First-principles data

Calculations on As2NbSi2Ta (P4mm, #99) with MS1 yield a mean atomic volume of 15.9 Å^3/atom.

Calculations on Au4Si (I-42m, #121) (uniaxially strained by -4.5% along [110]) with DFT-r2SCAN yield a computed energy gap of 0.00 eV.

With DFT-PBEsol, we obtain for AsCuLi2 (P6_3/mmc, #194) a density of states within about 0.2 eV of the Fermi energy of 0.085 states/eV per atom.

With DFT-r2SCAN, we obtain for Ni2YZr2 (I4/mmm, #139) a lowest zone-center optical phonon frequency (negative if imaginary) of 106.0 cm^-1.

Calculations on CGaHf2 (R-3m, #166) with DFT-HSE06 yield a density of states within about 0.2 eV of the Fermi energy of 0.230 states/eV per atom, an average Fermi velocity of 6.624 10⁵ m/s, a shear modulus (VRH average) of 101.1 GPa, a Young's modulus (Voigt–Reuss–Hill average) of 246.0 GPa, a c11 of 320.4 GPa and a c12 of 68.35 GPa.

Calculations on HgSe2Zn (R3m, #160) with PBEsol+U yield a mean atomic volume of 25.3 Å^3/atom.

Calculations on NbNiCuAl (P-6m2) with optB88-vdW yield a mean atomic volume of 14.0 Å^3/atom.

With DFT-r2SCAN, we obtain for N2NiPb2 (I4/mmm, #139) (keeping the Ca2NiN2 lattice) an average nearest-neighbour interatomic distance of 2.087 Å and a mean distance d_avg of the 5 nearest atoms from the Pb site of 2.513 Å.

Calculations on Al2HfTi (P4/mmm, #123) with optB88-vdW yield a lowest zone-center optical phonon frequency (negative if imaginary) of 196.4 cm^-1.

With DFT-PBEsol, we obtain for F5GeIn (C2/c, #15) (remark: doubtful: it relaxed to a cell whose proportions differ from the given one's by over 8%) an E_f of -2.29 eV per atom.

With WC, we obtain for Cl6KRb2Tl (R-3, #148) an E_f of -1.75 eV per atom.

With DFT (LDA), we obtain for GaTaO4 (Pnc2) a computed energy gap of 3.35 eV. Measurements on GaTaO4 (P2/c) find a band gap of 4.61 eV (powder, diffuse reflectance).

Calculations on Sr2Mn2OTe2F2 (I4/mmm) with vdW-DF2 yield a net magnetic moment μ of 0.00 μB per atom.

Calculations on Ag2GeS3 (Cc, #9) with DFT-HSE06 (remark: without LO-TO splitting) yield a top zone-centre optical mode of 425 cm^-1.

Calculations on Ga2Hg2S3Se (Cm, #8) (keeping the In2Ga2S3Se lattice) with r2SCAN+rVV10 (remark: without LO-TO splitting) yield a top zone-centre optical mode of 370 cm^-1.

Calculations on La2NiO6Zn (R-3, #148) (keeping the La2ZnPtO6 lattice) with GW (G0W0@HSE06) yield a computed energy gap of 2.81 eV.

Calculations on In2LaN5Sc2 (C2/m, #12) with DFT-HSE06 yield a computed energy gap of 2.43 eV.

Calculations on Ca5La4Mg (P2/m, #10) with PET-MAD-S 1.6 (machine-learned potential) yield a mean atomic volume of 37.8 Å^3/atom.

With DD-RSH-CAM, we obtain for AsKO5Zr (C2/c, #15) a computed energy gap of 7.02 eV.

With vdW-DF3-opt1, we obtain for W4Si3Ge5 (Imm2) a density of states within about 0.4 eV of the Fermi energy of 0.221 states/eV per atom and a mixing energy relative to WSi2 and WGe2 in the I4/mmm structure of 19.13 meV atom⁻¹.

With DFT-PBEsol, we obtain for CdPSb3Si2Zn (P1, #1) a mean atomic volume of 25.9 Å^3/atom.

Calculations on C2Zr3 (P-3m1, #164) with r2SCAN+SOC yield a density of states within about 0.2 eV of the Fermi energy of 0.515 states/eV per atom.

Calculations on Ag2CuPS4 (I-4) with PET-OMAD-S (machine-learned potential) yield a c44 of 23.20 GPa, a Poisson's ratio from the Hill-averaged bulk and shear moduli of 0.382, a polycrystalline longitudinal sound velocity of 4.551 km s⁻¹, a polycrystalline transverse sound velocity of 1.989 km s⁻¹ and a Debye temperature from elastic constants of 249.5 K.

Calculations on Mg3Hf2TiIr3Al3 (Imm2) (+1.5% biaxial strain in the (001) plane, other dimensions held) with DFT-r2SCAN yield an average nearest-neighbour interatomic distance of 2.723 Å, a minimum first-shell distance around Al of 2.737 Å and a longest center-to-vertex distance in the Al coordination polyhedron of 3.246 Å.

Calculations on Ag3PS4 (Pmn2_1, #31) with DFT-r2SCAN yield a longest center-to-vertex distance in the S coordination polyhedron of 2.071 Å.

Calculations on N2V3 (R-3c, #167) with MACE-MPA-0 (machine-learned potential) yield an E_f of -1.08 eV per atom.

With DFT-PBEsol, we obtain for β-Sn (I4_1/amd, #141) (uniaxially strained by +1% along [001]) (remark: without LO-TO splitting) a top zone-centre optical mode of 132 cm^-1. In experiments on unstrained Sn (beta-Sn, body-centred tetragonal, I41/amd), the highest zone-centre phonon is 125.1 cm⁻¹ (300 K, Raman scattering).

With DFT-HSE06, we obtain for full-Heusler Ru2SnTi a mean atomic volume of 15.1 Å^3/atom.

Calculations on F2K3N4Rb (Cm, #8) with r2SCAN+SOC yield a density of states within about 0.2 eV of the Fermi energy of 0.470 states/eV per atom.

With rVV10, we obtain for WTiMo2Te8 (Pmm2) (remark: without LO-TO splitting) a top zone-centre optical mode of 265 cm^-1.

With r2SCAN+rVV10, we obtain for As2C2HfTa3 (P3m1, #156) a density of states within about 0.2 eV of the Fermi energy of 0.234 states/eV per atom.

Calculations on YTiHfIr2 (I-4m2) (on the lattice of YTiNbIr2) with DFT-PBEsol yield a ρ(300 K) of 44.5 uOhm cm.